Computed values

BiNbSb₂Te₆ (space group P312); r2SCAN+rVV10; net moment: 0.00 μB per atom
CaCO₃ (space group P2₁/c); an optimally tuned hybrid; theoretical band gap: 9.31 eV
Y₂Mn₃Ni(022̄1) surface (space group R3̄m); r²SCAN; surface energy: 1.38 J/m²
Mg₃Au₂Al₅ (space group P1̄); r²SCAN; energy above competing phases: 26 meV/atom; cohesive energy: 3.29 eV/atom; states at Fermi level: 0.23 per eV per atom
LiVCoGe (space group F4̄3m); r²SCAN; density: 6.65 g/cm³; energy above competing phases: 145 meV/atom; cohesive energy: 3.91 eV/atom; states at Fermi level: 0.79 per eV per atom
Y₄AgGa₃ (space group P1̄); r²SCAN; energy of formation: -0.63 eV per atom
CoRhSi(013) surface (space group Pnma); r²SCAN; surface energy: 2.13 J/m²
Fe₁₁V₈O₃₀ (space group P1̄); r2SCAN+U; net moment: 0.86 μB per atom
Mn₄IrAl (space group Amm2); r²SCAN; magnetisation with spins free to turn: 0.32 T; lead of the lowest order, collinear or not, over parallel spins: 249 meV per magnetic atom
Al₂O₃ (space group P4/m); r²SCAN; density: 3.06 g/cm³; energy above competing phases: 138 meV/atom; cohesive energy: 6.31 eV/atom [expt.: Al2O3 (hexagonal close-packed oxygen (corundum), R-3c): density 3.96 g/cm³; Al2O3 (phase not stated): cohesive energy 3077 kJ/mol (298 K, atomisation enthalpy at 25 C, from thermochemical cycle)]
LiNiO₂ (space group P2₁/c); r2SCAN+U; shear modulus: 83 GPa; Young's modulus: 208 GPa
ScZrO₃ (space group R32); r²SCAN; net moment: 0.00 μB per atom
Zn3ZrO5 (space group P63/mmc); r²SCAN; volume: 11.6 Å³ per atom
ZrAsSe (space group Immm), (011) surface; r2SCAN+D4; work function: 5.10 eV
BP (space group P6₃mc); HSE; theoretical band gap: 2.08 eV [expt.: BP (F-43m): band gap 2.0 eV (300 K)]
Co3Cu5 (space group P4/mmm), (103) surface; r²SCAN; surface energy: 1.97 J/m²
B₄₄C₃ (space group P1); r²SCAN; net moment: 0.00 μB per atom
Ta₃N₂ (space group P6₃/mcm); r²SCAN; net moment: 0.00 μB per atom
Ni₂Sb₂Se₅ (space group P3̄m1); r2SCAN+rVV10; volume: 22.0 Å³ per atom
LaVMn₂ (space group P4/nmm); r²SCAN (remark: the magnetic order is undecided); net moment: 0.27 μB per atom
SiTeO₅ (space group Pnma); r2SCAN+rVV10; net moment: 0.00 μB per atom
RbKAgO(NO₃) (space group P4); r²SCAN; net moment: 0.00 μB per atom
Ti₂CrFe₂Ga (space group C2/m); r²SCAN; volume: 13.6 Å³ per atom
Pt₄Ge₅ (space group Pmn2₁); r²SCAN; volume: 17.5 Å³ per atom